Compound & Symmetry & System & Method & Remark & Result & observed \\
\hline
Ga$_2$TeSe & P$\bar{3}$m1, No. 164 & P = 4 GPa & rev-vdW-DF2 & - & atomic volume 25.1 Å3/atom & - \\
Co$_5$RuCu & I4mm, No. 107 & - & SevenNet-0 (machine-learned potential) & - & minimum optical phonon frequency ω$_{min}$ at the Γ point (imaginary modes negative) 54.09 cm⁻¹ & - \\
MgCd$_3$Hg$_2$Te$_6$ & C2, No. 5 & - & PET-OMat-S (machine-learned potential) & without LO-TO splitting & ω$_{max}$(Γ) 236 cm⁻¹ & - \\
Fe4Pt3Pd & C2/m & - & EAM (force field) & without LO-TO splitting & ω$_{max}$(Γ) 243 cm⁻¹ & - \\
Ta$_2$Sn$_3$S$_2$Se$_8$ & P3m1, No. 156 & - & rev-vdW-DF2 & - & heat of formation -0.52 eV/atom & - \\
BaLi$_4$As$_2$ & R$\bar{3}$m, No. 166 & - & r2SCAN+rVV10 & - & electron band mass 0.43 m_0 & - \\
Ta$_5$Cr$_4$Mo & P4/mmm, No. 123 & - & HSE & - & heat of formation 0.33 eV/atom & - \\
C2H12F6N6Ti & C2/m & -1.2% biaxial strain in the (001) plane & SevenNet-0+D3(BJ) (machine-learned potential) & - & E$_{strained}$ − E$_{unstrained}$ 0.647 meV per atom; average in-plane normal stress (+ tensile, − compressive) -0.859 GPa & - \\
Al$_3$NAs$_2$ & P$\bar{3}$m1, No. 164 & - & HSE & - & DOS within ~0.2 eV of E$_F$ 0.196 states/eV per atom & - \\
Al5GaP5As & P1 & - & GGA-PBEsol & - & atomic volume 20.8 Å3/atom & - \\
La$_6$SiPb$_2$ & Amm2, No. 38 & - & r²SCAN & - & heat of formation -0.64 eV/atom & - \\
MoMnF$_5$ & C2/c, No. 15 & - & r²SCAN & - & heat of formation -2.71 eV/atom & - \\
V5P6 & Cmmm & - & PET-OMat-S (machine-learned potential) & - & heat of formation -0.29 eV/atom & - \\
Ni2O3 & Ia-3 & - & HSE & - & net spin moment 0.40 μB/atom & - \\
CaAl$_2$S$_4$ & I422, No. 97 & -1.6% [100] uniaxial strain & r²SCAN & - & orientationally averaged effective hole mass (harmonic average) 1.138 m_0; E$_{strained}$ − E$_{unstrained}$ 0.790 meV per atom; longitudinal stress in uniaxial tension (+) or compression (−) -0.674 GPa & - \\
Y$_4$BiSbS$_4$ & P4/mmm, No. 123 & - & HSE & - & DOS within ~0.2 eV of E$_F$ 0.403 states/eV per atom & - \\
C10F8 & P21/c & at 1.5 GPa & TM & - & calculated min. direct gap 3.076 eV & - \\
tetragonal CaTiO$_3$ & I4/mcm, No. 140 & -0.75% [001] uniaxial strain & HSE & - & lattice parameter a 5.374 Å; c-axis length 7.696 Å; volumetric mass density 4.062 g cm⁻³; avg. NN distance r$_{NN}$ 2.034 Å; d$_{min}$(O–first shell) 1.924 Å; longest center-to-vertex distance in the O coordination polyhedron 1.945 Å & unstrained CaTiO3 (perovskite, Pnma): density 4 g/cm³ (approximate); unstrained CaTiO3 (tetragonal I4/mcm): a = 5.498, c = 7.783 Å (high-temperature phase, above 1498 K transition) \\
TaO$_2$ & I4$_1$/a, No. 88 & - & HSEsol & - & calculated band-gap energy 1.27 eV & TaO2 (P42/mnm): band gap 0.3 eV (film, spectroscopic ellipsometry) \\
WCoCu & I4mm & - & GGA-PBEsol & - & atomic volume 12.4 Å3/atom & - \\
PuIr3B2 & P6/mmm & +2.4% biaxial strain in the (0001) plane, other dimensions held & r²SCAN & doubtful & minimum optical phonon frequency ω$_{min}$ at the Γ point (imaginary modes negative) 73.86 cm⁻¹ & - \\
MgLa$_2$GeO$_6$ & R$\bar{3}$, No. 148 & - & HSE & - & calculated band-gap energy 6.14 eV & - \\
CoFeAl & I4mm & - & LDA & - & orbital moment of the most magnetic element 0.057 μB & - \\
La$_4$RuZn$_3$ & Pmm2, No. 25 & - & GGA-PBEsol & - & calculated band-gap energy 0.00 eV & - \\
Ti$_5$Ga$_2$C$_3$ & R$\bar{3}$m, No. 166 & - & MACE-MPA-0 (machine-learned potential) & without LO-TO splitting & ω$_{max}$(Γ) 659 cm⁻¹ & - \\
BaIn & P$\bar{1}$, No. 2 & - & HSE & - & atomic volume 38.8 Å3/atom & - \\
cubic ScB$_{12}$ & - & - & PET-OMat-S (machine-learned potential) & - & minimum optical phonon frequency ω$_{min}$ at the Γ point (imaginary modes negative) -45.38 cm⁻¹ & - \\
AlTa$_2$W$_8$ & C2/m, No. 12 & - & PET-MAD-S 1.6 (machine-learned potential) & - & minimum optical phonon frequency ω$_{min}$ at the Γ point (imaginary modes negative) 89.87 cm⁻¹ & - \\
β-RbCuC$_2$ & - & - & SOGGA11 & doubtful: it relaxed to a cell whose proportions differ from the given one's by over 8% & calculated min. direct gap 2.382 eV & - \\
C$_4$H$_5$NO$_4$S & P$\bar{1}$, No. 2 & +4.5% (001) biaxial strain, out-of-plane dimension fixed & HSE06+D3 & - & calculated min. direct gap 5.108 eV & - \\
Ta$_3$MoC$_4$ & I4/mmm, No. 139 & - & GGA-PBEsol & - & bulk modulus K 347 GPa & - \\
PdCuBiSeS & Cmc2$_1$, No. 36 & - & PBEsol+DMFT & - & maximum long-time d-shell magnetic moment in the paramagnetic phase 0.036 μB; maximum instantaneous local moment of a d shell 0.829 μB; m*/m$_{band}$ 1.015 & - \\